formula	symmetry	experimental value	theory	mean atomic volume [Å³ per atom]
Sr2LuBiO6	No. 12	-	MS0	14.8
CoNiAgCu	Pmm2	-	r²SCAN+rVV10	12.5
TaTe4	No. 124	TaTe4 (P4cc): volume = 28.89 Å³/atom (diffraction)	HSE06	29.5
Ba4SSe3	R-3m	-	HSE06	35.6
Hf2Ir	No. 123	-	MS0	18.3
Ca2Li3Ga	No. 8	-	GGA-PBEsol	24.0
TaW3	No. 63	-	optB88-vdW	16.6
Cd2Zn2S3Se	No. 6	-	AM05	22.9
In2ZnGeN4	No. 82	-	GGA-PBEsol	13.2
LiIn3Mn4Sn4	I4mm	-	HSE06	23.1
Ru4PdSi5	No. 123	-	r²SCAN	12.7
In2Ga2AlSb5	No. 160	-	CAM-B3LYP+SOC	31.2
SiTeI	C2/m	-	PET-MAD-S 1.6+D3(BJ) (machine-learned potential)	35.4
Zn6S2TeSe3	No. 1	-	MACE-MPA-0 (machine-learned potential)	23.4
BaSrScSbO6	No. 8	-	r²SCAN	13.5
V3W5	No. 229	-	HSE12	14.7